Ru2RhAl3 (P-3m1), (10-10) surface, 7.3-Å-thick slab; WC (remark: doubtful: it includes the strain energy of another functional's geometry); surface energy γ: 3.01 J/m^2
K2NaIrH6 (Fm-3m), Cd_Ir, sublattice concentration 1/4; MS2 (remark: doubtful: it includes the strain energy of another functional's geometry); substitution energy E_sub: 3.94 eV
Y3Ir2Pd (C2/m); GGA-PBEsol; average DOS within approximately ±0.4 eV of the Fermi level: 0.453 states/eV per atom
ordered In0.25Ga0.5Al0.25P (P3m1), (11-20) surface, 3.9-Å-thick slab; HSE; nearest-neighbor distance averaged over all atoms: 2.317 Å; slab thickness between the outermost nuclei: 2.658 Å; shortest interatomic contact: 2.286 Å
LaZrSbO6 (P312), (11-20) surface, 5.4-Å-thick slab; r2SCAN+D3(BJ)-ATM; ionization potential: 6.76 eV
MgY3Sc3Se8 (R-3m), neutral H_i, 30 atoms per supercell, pure elements as reference; MACE-MPA-0 (machine-learned potential); energy of formation: 0.10 eV
HfRh2Co (P4/mmm), neutral Rh_Hf, 32-atom supercell; GGA-PBEsol (remark: doubtful: it relaxed to a cell whose proportions differ from the given one's by over 8%); average DOS within approximately ±0.4 eV of the Fermi level: 1.163 states/eV per atom; cell spin magnetic moment: 0.053 Bohr magnetons; largest on-site spin moment: 0.499 Bohr magnetons
KAu3Sn3 (Pmmn), (001) surface, 9.3-Å-thick slab; r²SCAN; nearest-neighbor distance averaged over all atoms: 2.895 Å; slab thickness between the outermost nuclei: 7.451 Å; shortest interatomic contact: 2.773 Å
MgTi2Pd9 (P4/mmm), neutral Mg-on-Pd antisite (site 4 of 4), 48-atom cell, from the pure elements; GGA-PBEsol; energy of formation: -0.54 eV
V3GaN (Cmcm), neutral v_N, 30 atoms per supercell, pure elements as reference; r²SCAN; energy of formation: 3.46 eV
Fe2Si (P-3m1), Os substituting for Fe (next to 8 Fe), 1 in 24; MACE-MPA-0 (machine-learned potential); substitution energy E_sub: 1.51 eV
Sr2NbO4 (I4/mmm), (100) surface, 6.0-Å-thick slab; HSEsol; average DOS within approximately ±0.2 eV of the Fermi level: 0.266 states/eV per atom
Cr3Ni (Pm-3n), Zn substituting for Ni, 1 in 8; r²SCAN; substitution energy E_sub: 0.35 eV
RuIr2Co2 (R-3m), (0001) surface, 10.5-Å-thick slab; r²SCAN; magnetization M: 1.28 μB per atom
CsFeMo2O8 (P-3m1), neutral V_Mo, 36-atom supercell; GGA-PBEsol (remark: not the ground state); largest on-site spin moment: 3.799 Bohr magnetons
Nb2Ru3Ni3Al4 (P1), neutral Nb_Ru (site 1 of 3), 36 atoms per supercell, pure elements as reference; GGA-PBEsol (remark: doubtful: it relaxed to a cell whose proportions differ from the given one's by over 8%); energy of formation: 1.02 eV
RbK2NbO4 (I-42m), (100) surface, 8.9 Å film; HISS; computed minimum direct band gap: 4.521 eV
PdAg4Sn (C2/m), (100) surface, 8.6 Å film; HSE; computed band gap: 0.00 eV
CaCuO2 (P4/mmm), Co_Cu, sublattice concentration 1/8; GGA-PBEsol; substitution energy E_sub: -0.13 eV
Hf2Ta3Nb2C7 (R-3m); r²SCAN; average DOS within approximately ±0.4 eV of the Fermi level: 0.277 states/eV per atom
Pd2AsTe (P-6m2), (11-20) surface, 4.0 Å film; r²SCAN; surface energy γ: 0.40 J/m^2
ordered ZnSn0.5Si0.5P2 (I-4), In_Si, sublattice concentration 1/5; HSE (remark: doubtful: the k-mesh, or the interpolation on it, may be too coarse); computed widest DOS gap near the Fermi level E_F: 1.902 eV
CuBiMo2O8 (P1), neutral Bi_Mo (5-fold site), 36 atoms per supercell, pure elements as reference; WC (remark: doubtful: it includes the strain energy of another functional's geometry); energy of formation: 4.92 eV
FeO (Fm-3m); mBEEF; average volume per atom: 9.8 Å^3/atom [measured: volume 10.12 Å³/atom (298 K, diffraction)]